Calculated properties

zinc-blende CdSe (F$\bar{4}$3m, #216) / DFT-r2SCAN / atomic volume 29.0 A^3/atom; vs experiment: CdSe (P63mc): volume 28.05 Å³/atom (diffraction)